Computed values

C8H6F3NO (P-1, #2), at a pressure of 1.5 GPa by HSE06+D3(BJ) (remark: without LO-TO splitting) => ω_max(Γ) 3502 cm-1
cubic CaVO3 by GGA-PBEsol => V/N 10.7 Å³/atom
CrFeIr2 (Pmmm, #47) by r²SCAN => VRH Poisson's ratio 0.296, longitudinal wave velocity of the polycrystalline aggregate 5.028 km s⁻¹, aggregate shear-wave velocity VS 2.707 km s⁻¹, Debye temperature (elastic) 377.5 K
beta-GaSe (P63/mmc), +1% uniaxial strain along [0001] by HSE06+BSE => optical transition energy (median) 4.827 eV
LiAgScAlSe4 (C2, #5) by PET-MAD-S 1.6 (machine-learned potential) => V/N 25.4 Å³/atom
wurtzite-stannite Cu2HgGeS4 (Pmn21, #31), biaxially strained by +2.25% in the (010) plane, cell otherwise fixed by HSE => calculated energy band gap 1.14 eV [expt.: unstrained Cu2HgGeS4 (high-temperature orthorhombic, Pmn21): band gap = 1.6 eV]
arsenic (Pm-3m, #221) by rev-vdW-DF2 (remark: doubtful: two programs disagree under rev-vdW-DF2) => V/N 20.4 Å³/atom [expt.: As (R-3m): volume = 21.30 Å³/atom (4 K, diffraction)]
Cu4ScInAl2S4Se4 (C2, #5), biaxial ε∥ = +2%, (100) plane by GLLB-SC => electron band mass 0.20 mₑ
MgCu2Zn6 (C2/m), on the lattice of MgAu2Zn6 by r²SCAN => density of states N(E) averaged over approximately EF ± 0.2 eV 0.291 states/eV per atom
D022 VPd3 (I4/mmm, #139) by PET-OMat-S (machine-learned potential) => V/N 14.6 Å³/atom [expt.: volume = 14.34 Å³/atom (diffraction)]
Mg3Pd4Sn2 (P-3m1, #164) by HSE12s+SOC => calculated energy band gap 0.00 eV
CsCl-type NiHf by HSE => ΔEf -0.34 eV/atom [expt.: NiHf (Cmcm): formation enthalpy = -96.7 kJ/mol, or -0.501 eV per atom (by direct synthesis calorimetry)]